Computed values

formula; space group; case; functional; ΔH_f [eV/atom]; experimental value
orthorhombic Ni5SnBi; Cmcm; -; DFT (r2SCAN); 0.02; -
monoclinic Mg5HfNb5O18(BO3); Cc; NSP calculation; r2SCANh; -2.98; -
trigonal CaZn15S16; P3m1; -; r2SCANh; -1.07; -
tetragonal Li31MnPO7Cl16; P4mm; -; DFT (r2SCAN); -1.87; -
trigonal YbBe11Se12; P-31m; -; hybrid DFT (HSE06); -0.47; -
monoclinic RbY3(CN2)5; P21/m; -; DFT (r2SCAN); -0.87; -
hexagonal epsilon-NbN; -; -; DFT (r2SCAN); -1.09; NbN (phase not stated): formation enthalpy -56.2 kcal/mol, or -1.22 eV/atom (298 K)
wurtzite BeSe; P63mc; -; r2SCAN+rVV10; -0.94; -
triclinic BaMg3Ga2Ge2O10Cl2; P-1; -; hybrid DFT (HSE06); -2.14; -
trigonal K2Zr6O6N3; P-31m; -; DFT (r2SCAN); -2.61; -
tetragonal LuBi3O6; I-42m; -; DFT (r2SCAN); -1.91; -
triclinic BaMgMo6S8; P1; -; r2SCAN+rVV10; -1.08; -
Rb3Zr2I7; P-1; -; r2SCAN+rVV10; -1.35; -
monoclinic LiAlO2; C2/c; -; hybrid DFT (HSE06); -2.82; LiAlO2 (P41212): formation enthalpy -1190 kJ/mol (298 K, Kubaschewski's thermochemical tables)
Ni3Ir2Pt2; R-3m; -; DFT (r2SCAN); -0.03; -
Cs2Ni9In7Sb4; R-3m; -; r2SCAN+rVV10; -0.27; -
monoclinic Ta7Nb2Au4C6; P2/m; -; DFT (r2SCAN); -0.54; -
trigonal DyAl2Si2; P-3m1; -; r2SCAN+rVV10; -0.42; -
trigonal SnGeF6; P312; -; r2SCAN+rVV10; -2.48; -
orthorhombic NaTaNb12O33; Pmmm; -; DFT (r2SCAN); -2.86; -
tetragonal In; P4/mmm; -; r2SCAN+rVV10; 0.03; -
RHO-type zeolite SiO2; Im-3m; -; BEEF-vdW; -2.75; SiO2 (chalcedony, P3121): formation enthalpy -909.1 kJ/mol (298 K, derived from solubility measurements)
hexagonal CsTa3Se3; P63/m; -; DFT (r2SCAN); -0.73; -
monoclinic Fe4NiGa; C2/m; -; DFT (r2SCAN); -0.09; -
cubic Mg4NiRh6Bi6; Im-3m; -; r2SCAN+rVV10; -0.22; -
rhombohedral Th2CSb; R-3m; -; r2SCAN+rVV10; -0.72; -
tetragonal LiFePt2; P4/mmm; -; DFT (r2SCAN); -0.44; -
cubic CdIr2S4; Fd-3m; -; DFT (r2SCAN); -0.61; -
hexagonal Re7CN2; P63/mmc; -; DFT (r2SCAN); -0.07; -
In2Ga3Sb3As2; Imm2; -; r2SCAN+rVV10; -0.27; -
SrLaGaZrO6; Pc; -; DFT (r2SCAN); -3.25; -
NbTe; P63/m; -; DFT (r2SCAN); -0.31; -